IrSnSe4 in C2/m / rVV10 (remark: without LO-TO splitting) / highest zone-center phonon: 199 cm⁻¹
Mg3BeS2Te2 in R3m, No. 160 / r²SCAN (remark: without LO-TO splitting) / highest zone-center phonon: 568 cm⁻¹
tetragonal Fe2B in I4/mcm, at 8 GPa / HSE06 (remark: without LO-TO splitting) / highest zone-center phonon: 592 cm⁻¹
InCu2Sb2 in P-3m1, No. 164 / PBEsol (remark: without LO-TO splitting) / highest zone-center phonon: 200 cm⁻¹
GaIn2YN4 in P-42m, No. 111, on the lattice of YScIn2N4 / PBEsol (remark: without LO-TO splitting) / highest zone-center phonon: 583 cm⁻¹
GaInSe2 in P3m1, No. 156, at 2 GPa / PET-MAD-S 1.6+D3(BJ) (machine-learned potential) (remark: without LO-TO splitting) / highest zone-center phonon: 277 cm⁻¹
tetragonal perovskite potassium niobium oxide, -4.5% uniaxial strain along [001] / HSE06 (remark: doubtful: two programs disagree under PBEsol; without LO-TO splitting) / highest zone-center phonon: 500 cm⁻¹; vs experiment: unstrained KNbO3 (orthorhombic perovskite, Amm2): highest zone-centre phonon 601 cm⁻¹ (ceramic, Raman)
MnCa2O3 in Immm, No. 71 / PBEsol (remark: without LO-TO splitting) / highest zone-center phonon: 661 cm⁻¹
Zn3CaMgSe5 in Imm2, No. 44 / PBEsol (remark: without LO-TO splitting) / highest zone-center phonon: 324 cm⁻¹
Mg2SSe in R-3m, +1% biaxial strain in the (0001) plane / PBEsol (remark: without LO-TO splitting) / highest zone-center phonon: 340 cm⁻¹
LuNi2Si2 in I4/mmm, -2% uniaxial strain along [100] / PET-OMat-S (machine-learned potential) (remark: without LO-TO splitting) / highest zone-center phonon: 432 cm⁻¹
CdAu2Zr3 in P4/mmm, No. 123 / PET-OMat-S (machine-learned potential) (remark: without LO-TO splitting) / highest zone-center phonon: 171 cm⁻¹
ScGd3N in Pm-3m, No. 221 / r²SCAN (remark: without LO-TO splitting) / highest zone-center phonon: 247 cm⁻¹
GaAlN2 in R3m, +2% biaxial strain in the (0001) plane / r²SCAN (remark: without LO-TO splitting) / highest zone-center phonon: 715 cm⁻¹
Bi2BaNa4 in R-3m, No. 166 / PET-MAD-S 1.6 (machine-learned potential) (remark: without LO-TO splitting) / highest zone-center phonon: 189 cm⁻¹
Mg3NSb in Pm-3m / PBEsol (remark: without LO-TO splitting) / highest zone-center phonon: 453 cm⁻¹
SrMgZnAl in F-43m, at 1.5 GPa / HSE06 (remark: without LO-TO splitting) / highest zone-center phonon: 228 cm⁻¹
Sr2CaGaN3 in P4/mmm, +1.8% shear strain between [110] and [001] / PET-OMat-S (machine-learned potential) (remark: without LO-TO splitting) / highest zone-center phonon: 773 cm⁻¹
Cu4AgLi5 in Cmmm, No. 65, -1.5% uniaxial strain along [100] / MACE-MPA-0 (machine-learned potential) (remark: without LO-TO splitting) / highest zone-center phonon: 410 cm⁻¹
Hf2LaBaO5 in P4/mmm, No. 123 / MACE-MPA-0 (machine-learned potential) (remark: without LO-TO splitting) / highest zone-center phonon: 525 cm⁻¹
CuPS3 in P42/mnm, No. 136 / r2SCAN+D4 (remark: without LO-TO splitting) / highest zone-center phonon: 575 cm⁻¹
Hg3MgS2Te2 in R3m, No. 160, -1% biaxial strain in the (0001) plane / r²SCAN (remark: without LO-TO splitting) / highest zone-center phonon: 281 cm⁻¹
HfTa2Si3C6 in P3m1, No. 156 / PBEsol (remark: without LO-TO splitting) / highest zone-center phonon: 762 cm⁻¹
InSbS4 in P2/m, No. 10 / MACE-MPA-0+D3(BJ) (machine-learned potential) (remark: doubtful: it relaxed to a cell whose proportions differ from the given one's by over 8%; without LO-TO splitting) / highest zone-center phonon: 305 cm⁻¹